[PET-OMat-S+D3(BJ) (machine-learned potential)] tetragonal LaOCl in P4/nmm: volume = 19 Å3/atom; vs measured: volume = 19.46 Å³/atom (diffraction)
[PBEsol] Ta2NbN3 in Imm2, Imm2 order with 42% unlike pairs: volume = 11 Å3/atom
[PET-OMat-S (machine-learned potential)] monoclinic GaSb₃Se₃Te₃ in Cm (remark: doubtful: it includes the strain energy of another functional's geometry): formation enthalpy = -0.2 eV per atom
[PBE] orthorhombic perovskite NbKO₃, initial structure: Pm: formation enthalpy = -2.6 eV per atom; vs measured: formation enthalpy = -1336 kJ/mol (orthorhombic perovskite, powder, 298 K, oxide melt solution calorimetry with thermochemical cycle)
[PET-OMAD-S (machine-learned potential)] cubic TiSrO₃, under uniaxial strain of -1.6% in the [111] direction: total energy per atom referenced to zero strain = 2.639 meV per atom, applied uniaxial stress (σ > 0 for tension) = -4.533 GPa
[r2SCAN] orthorhombic MoCrO₆ in Imma, at a pressure of 4.5 GPa: volume = 13 Å3/atom
[CHGNet 0.3.0 (machine-learned potential)] tetragonal VBiBa₂O₆ in P4/mmm: bulk modulus B = 105 GPa
[revPBE] cubic VCaO₃ in Pm3̄m (remark: doubtful): net spin moment = 0.1 Bohr magnetons per atom